First-principles data

According to r2SCAN+D3(BJ), In2Ga2Se3Te (P3m1) (-0.8% biaxial strain in the (0001) plane) has a mean atomic volume of 28 Å3/atom.
According to PBE+D3(BJ), AlB₃N₄ (Pmm2, orthorhombic) (P = 4.5 GPa) has a mean atomic volume of 9 Å3/atom.
According to rev-vdW-DF2, Ge₂Ga₂S₅ (P3̄m1, trigonal) has a mean atomic volume of 19 Å3/atom.
At the PBE+D3(BJ) level, HfTiSe2Te2 (P3m1) (-1% biaxial strain in the (0001) plane) shows a mean atomic volume of 24 Å3/atom.
At the MACE-MPA-0 (machine-learned potential) level, Zn₃S₂Se (Imm2, orthorhombic) shows a mean atomic volume of 21 Å3/atom.
According to DFT-PBEsol, TbYNi₄ (F4̄3m, cubic) has a mean atomic volume of 15 Å3/atom.
According to DFT-PBEsol, WTi₃C₄ (R3̄m, rhombohedral) (ε_biax = -0.8% in the (101̄0) plane) has a mean atomic volume of 10 Å3/atom.
According to PET-OMAD-S+D3(BJ) (machine-learned potential), BiSbTe₃ (R3m, rhombohedral) has a mean atomic volume of 31 Å3/atom.
At the DFT-PBE level, Pb2ZrTiO6 (P4/mmm) shows a mean atomic volume of 14 Å3/atom.
At the DFT-PBE level, Cd₃SSe₂ (I4/mmm, tetragonal) shows a mean atomic volume of 23 Å3/atom.
At the PBE+D3(BJ) level, BiSb₃Se₄Te₂ (Pm, monoclinic) (ε_biax = +1.5% in the (001) plane) shows a mean atomic volume of 29 Å3/atom.
According to DFT-PBEsol, alpha-SnCN₂H₅I₃ (Amm2, orthorhombic) has a mean atomic volume of 20 Å3/atom. As measured, it has a volume of 21.13 Å³/atom (340 K, diffraction).
According to SevenNet-l3i5 (machine-learned potential), ordered CdS₀.₈Se₀.₂ (R3m, rhombohedral) has a mean atomic volume of 27 Å3/atom.
According to rigid-ion Morse (force field), ordered Ba₀.₅Sr₀.₅TiO₃ (Pmm2, orthorhombic) (ε_biax = -1% in the (100) plane) (remark: doubtful) has a mean atomic volume of 12 Å3/atom.
According to PET-OMat-S (machine-learned potential), NaCl-type SrS has a mean atomic volume of 28 Å3/atom. Experimentally, it has a volume of 27.26 Å³/atom (diffraction).
According to PET-MAD-S 1.6 (machine-learned potential), HfSiO4 (F-43m) (-0.75% biaxial strain in the (001) plane) has a mean atomic volume of 23 Å3/atom. When unstrained HfSiO4 (I41/amd) is measured, the volume is 10.73 Å³/atom (diffraction).